Zn$_{4}$Sn$_{3}$GeN$_{8}$ (P1, triclinic) (at 10 GPa) was studied in GGA-PBEsol, where its volume per atom equals 12.1 Å^3/atom.
2H-aluminum nitride (-1.6% biaxial strain in the (11-20) plane) was studied in DFT-LDA, where its volume per atom equals 9.9 Å^3/atom. Experimentally, unstrained AlN (P63mc) has a volume of 10.43 Å³/atom (diffraction).
Within GGA-PBEsol, MgTiAuLi (F-43m) is found to have a volume per atom of 15.9 Å^3/atom.
ZnHgS$_{2}$ (P3m1, trigonal) was studied in GGA-PBEsol, where its volume per atom equals 22.2 Å^3/atom.
Within HSE06 hybrid DFT, ZrZnIn (P6$_{3}$/mmc, hexagonal) is found to have a volume per atom of 19.5 Å^3/atom.
CdBe$_{2}$S$_{2}$Se (Imm2, orthorhombic) was studied in PBEsol+U, where its volume per atom equals 17.9 Å^3/atom.
Within optB86b-vdW, ZrTa$_{2}$Nb$_{3}$ (P4/mmm, tetragonal) is found to have a volume per atom of 18.7 Å^3/atom.
Within HSE06 hybrid DFT, Au$_{6}$MgAl (Fm-3m, cubic) is found to have a volume per atom of 17.1 Å^3/atom.
CrMo (Fd-3m, cubic) was studied in DFT-LDA, where its volume per atom equals 13.0 Å^3/atom.
Ba$_{3}$Lu$_{2}$O$_{7}$ (I4/mmm, tetragonal) (at 12 GPa) was studied in PET-MAD-S 1.6 (machine-learned potential), where its volume per atom equals 15.1 Å^3/atom.
YCuSn (P63mc) was studied in GGA-PBEsol, where its volume per atom equals 20.8 Å^3/atom.
Within TM, Ca2OTe (I-42d) is found to have a volume per atom of 24.0 Å^3/atom.
Within DFT-LDA, V$_{2}$Os (P-3m1, trigonal) is found to have a volume per atom of 12.9 Å^3/atom.
AgLu$_{2}$AsSe$_{2}$ (I-4m2, tetragonal) was studied in HSE06 hybrid DFT, where its volume per atom equals 30.5 Å^3/atom.
Within PET-OMAD-S (machine-learned potential), Hf3ZrC (Pm-3m) is found to have a volume per atom of 18.5 Å^3/atom.
YScIn$_{2}$N$_{4}$ (C2/m, monoclinic) (-1.2% biaxial strain in the (001) plane) was studied in MACE-MPA-0 (machine-learned potential), where its volume per atom equals 12.9 Å^3/atom.